Calculated properties

Ni3AgN in Pm-3m, +3% biaxial strain in the (001) plane / LDA / electronic density of states near the Fermi level (within about 0.2 eV): 1.037 states/eV per atom / highest spin moment of any atom: 0.000 μ_B / E_strained − E_unstrained: 21.17 meV per atom / ⟨σ∥⟩ (tension positive): 10.32 GPa
Pb4SiGe3 in P3m1, -2.25% biaxial strain in the (10-10) plane / TM / electronic density of states near the Fermi level (within about 0.2 eV): 0.174 states/eV per atom
Cs2PbMnBr6 in P-3m1 / r2SCAN / highest spin moment of any atom: 4.622 μ_B
rock salt AlN, (001)-plane biaxial strain: -3.6%, cell clamped out of plane / r2SCAN+D3(BJ)-ATM (remark: without LO-TO splitting) / highest-frequency Γ mode without LO–TO splitting: 623 cm-1 [observed: AlN (F-43m): highest zone-centre phonon 646 cm⁻¹ (film, infrared spectroscopic ellipsometry)]
wurtzite InP in P63mc / r2SCAN / mean atomic volume: 25.7 Å3/atom [observed: InP (F-43m): volume 25.27 Å³/atom (diffraction)]
SrAgLiSi2 in I-4m2 / HSE06 / theoretical energy band gap: 0.00 eV
LiTiTe2 in P-3m1, on the lattice of LiScTe2 / PBEsol / total magnetic moment per atom: 0.24 Bohr magnetons per atom
Ti4AgAl5 in P4/mmm, No. 123 / AM05 / mean atomic volume: 15.8 Å3/atom